Simulation summary

According to PBEsol, Co2MnCrZr2 (Cmcm) (remark: doubtful) has a DOS within ~0.4 eV of E_F of 1.200 states/eV per atom, a spin polarization near E_F of -6.34 %, a G_H of 72.50 GPa, a VRH Young's modulus of 191.8 GPa, a largest on-site spin moment of 1.528 Bohr magnetons and a VRH Poisson's ratio of 0.323. According to LDA (VWN), CrPt5P (P4/mmm) (spins parallel) has a DOS within ~0.4 eV of E_F of 0.754 states/eV per atom, a spin polarization near E_F of 71.07 % and a largest on-site spin moment of 2.942 Bohr magnetons. According to r2SCAN, Pd3LiSr3 (Cmcm) has a DOS within ~0.4 eV of E_F of 0.403 states/eV per atom. According to vdW-DF2, Fe3CoN4 (Amm2) has a DOS within ~0.4 eV of E_F of 0.616 states/eV per atom. According to mBEEF, Ti6C5S (C2/m) has a DOS within ~0.4 eV of E_F of 0.285 states/eV per atom. According to r2SCAN, Cr9W4 (R-3m) has a DOS within ~0.4 eV of E_F of 1.032 states/eV per atom. According to r²SCAN+D3(BJ), Ni2Se3S (Cm) has a DOS within ~0.4 eV of E_F of 0.441 states/eV per atom and an energy measured from that of the C2/m ordering with an unlike-pair fraction of 42% of -0.815 meV/atom. According to BEEF-vdW, Sn3TiS4Te4 (C2) has a DOS within ~0.4 eV of E_F of 0.399 states/eV per atom. At the PBEsol level, PbAg2Se3 (Cmc21) shows a DOS within ~0.4 eV of E_F of 0.495 states/eV per atom. At the HSE06 level, Ni9TiZrY (R3m) shows a DOS within ~0.4 eV of E_F of 0.634 states/eV per atom. At the HSE06 level, La3LuO (Pm-3m) shows a DOS within ~0.4 eV of E_F of 0.725 states/eV per atom, a G_H of 30.34 GPa, a VRH Young's modulus of 76.74 GPa, a C11 of 82.61 GPa, a C12 of 41.10 GPa and a C13 of 40.29 GPa. At the r²SCAN+rVV10 level, WTiO4 (I41md) (+1.6% biaxial strain in the (001) plane) (remark: doubtful: the average over energy may be far from the value at the Fermi level itself, and can even change the other way) shows a DOS within ~0.4 eV of E_F of 0.489 states/eV per atom. According to r2SCAN, Ni5Co4Cu3 (Pmm2) (at 20 GPa) has a DOS within ~0.4 eV of E_F of 0.899 states/eV per atom, a spin polarization near E_F of -67.81 % and a largest on-site spin moment of 1.924 Bohr magnetons. At the LDA level, Zn4ScHf (P63mc) shows a DOS within ~0.4 eV of E_F of 0.915 states/eV per atom. According to r2SCAN, L10 FeNi (P4/mmm) (+3% uniaxial strain along [100], other dimensions held) (remark: not the ground state) has a DOS within ~0.4 eV of E_F of 0.845 states/eV per atom, a spin polarization near E_F of 4.99 % and a largest on-site spin moment of 2.997 Bohr magnetons. Experiment gives unstrained FeNi (alloy, Fm-3m) an ordered moment of 2.6 μB (for Fe, neutron diffuse scattering). According to r²SCAN+rVV10, Hf4CN (I41md) has a DOS within ~0.4 eV of E_F of 0.427 states/eV per atom.